Al<sub>3</sub>Pt<sub>5</sub> (Pbam, No. 55) by DFT (r2SCAN) → heat of formation -0.96 eV atom⁻¹ [experimental value: formation enthalpy -704 kJ/mol (quoted from the de Boer and Pretorius compilations)]
Ga<sub>2</sub>MnI<sub>8</sub> (C2/m, No. 12), (110) surface plane by the study of adsorption in HSE06 (starting from r2SCAN's structures) → CO adsorption energy (HSE06) -0.01 eV
ZnNiTb (P-62m, No. 189), (11-21) surface plane by the study of adsorption in HSE06 (starting from r2SCAN's structures) (remark: on one of two sides that nearly tie) → COOH adsorption energy (HSE06) -2.08 eV, HSE06-calculated ΔΔE_ads(COOH − HCOO) 1.157 eV, HCOO adsorption energy (HSE06) -3.23 eV
In<sub>2</sub>BiTe<sub>3</sub> (Immm, No. 71), (001) surface plane by r2SCAN+rVV10 → γ<sub>surf</sub> 0.37 J m⁻²